Calculated properties

Task: estimate the PBE result for HoAl3 intermetallic (P6_3/mmc) (remark: 4f moments left out).
Answer: magnetic moment per atom 0.00 μB/atom

Q: What does r²SCAN+U give for dolomite-type BaTi(BO3)2?
A: The volume per atom is 12.1 Å^3/atom.
Experimentally, it has a volume of 11.92 Å³/atom (diffraction).

Q: What does r²SCAN+rVV10 give for Rb3IrBr6 (P21/c)?
A: The ΔEf is -1.32 eV atom⁻¹.

Q: What does r²SCAN give for Re2NiOs intermetallic (Ama2)?
A: The ΔEf is -0.06 eV atom⁻¹.

Q: What does r²SCAN+rVV10 give for CaGeP2 (Pna21)?
A: The volume per atom is 22.7 Å^3/atom.

Task: estimate the r²SCAN result for Li2CaBeN2 (lithium calcium beryllium nitride) (P-42_1m).
Answer: ΔEf -0.85 eV atom⁻¹

Task: estimate the r²SCAN result for CaZnSi2P4 (Pc).
Answer: density ρ 2.78 g/cm³, signed distance to the hull of all other phases (positive above) 122 meV atom⁻¹ and atomization energy per atom 3.80 eV atom⁻¹

Task: estimate the r²SCAN+U result for Mn2SiO4 (I-42d).
Answer: maximum altermagnetic spin splitting 0.29 eV, mean altermagnetic spin-splitting energy ⟨ΔE⟩ 0.027 eV and energy gain of the most stable altermagnetic configuration over the lowest non-altermagnetic one 17.1 meV per magnetic atom

Q: What does r²SCANh give for calcite-type FeBO3?
A: The Eg (r2SCANh) is 3.11 eV and the Eg,dir − Eg (r2SCANh) is 0.00 eV.

Task: estimate the r²SCAN result for FeSbO4 (P-42_1m).
Answer: volume per atom 11.0 Å^3/atom

Q: What does PBE give for BaNdCr2O6 (Fm-3m) (remark: 4f moments left out)?
A: The magnetic moment per atom is 0.00 μB/atom.

Task: estimate the HSE06 result for NaV2O4 (sodium vanadium oxide) (P2_1/m).
Answer: calculated Eg (direct) 1.19 eV